compound	symmetry	system	expt.	theory	remark	result
triclinic C19H15NO6S4	P-1	-	-	DSH	-	computed minimum direct band gap 2.788 eV
triclinic Si6CSn4Ge	P1	-1.5% (010) biaxial strain, out-of-plane dimension fixed	-	LDA	-	electronic DOS in a window of about ±0.4 eV centered on the Fermi energy 0.083 states/eV per atom; elastic strain energy 6.243 meV/atom; average in-plane normal stress (+ tensile, − compressive) -3.203 GPa
Cd3SnSi2O8	C2/m	-	-	LDA	doubtful: it includes the strain energy of another functional's geometry	E_f -1.98 eV atom⁻¹
orthorhombic Fe4ULiAs4	Cmmm	-	-	PET-OMat-S (machine-learned potential)	-	bulk modulus B0 106 GPa
trigonal Pt4SnS3Se7	P3m1	-	-	v2-sregTM	-	computed minimum direct band gap 0.700 eV
monoclinic AlKSeTe	P2_1	-	-	PBEsol	-	me* 0.26 m0
tetragonal ZrBa2GeO6	P4/mmm	P4/mmm chemical order, 33% hetero-pairs	-	MACE-MPA-0 (machine-learned potential)	-	volume 14.1 Å3/atom
orthorhombic ZnAg2I4	Aem2	-	-	PET-MAD-S 1.6 (machine-learned potential)	-	lowest zone-centre optic mode frequency (negative when imaginary) 17.33 cm⁻¹
hexagonal ZrU2	P6/mmm	-	-	rMS-RPBEl	-	volume 19.9 Å3/atom
orthorhombic Pb4SrSe4S	Immm	(100) in-plane biaxial strain of -3%	-	HSE06	-	computed band gap 0.99 eV
trigonal W2VSe6	P-31m	-	-	rVV10	without LO-TO splitting	maximum zone-center phonon frequency (no LO-TO splitting) 302 cm⁻¹
triclinic C16H10HgN4O2	P-1	P = 4.5 GPa	C16H10HgN4O2 (P-1): a = 4.555, b = 7.537, c = 10.635 Å (single crystal, 85 K, single-crystal X-ray diffraction, on the paper's own axes)	r2SCAN+D3(BJ)	-	unit-cell edge length a 4.433 angstrom; unit-cell edge length b 6.729 angstrom; c-axis lattice parameter 10.59 angstrom; ρ_calc 2.848 g cm⁻³; average nearest-neighbor distance 1.193 angstrom; shortest bond length from C to its first coordination sphere 1.078 angstrom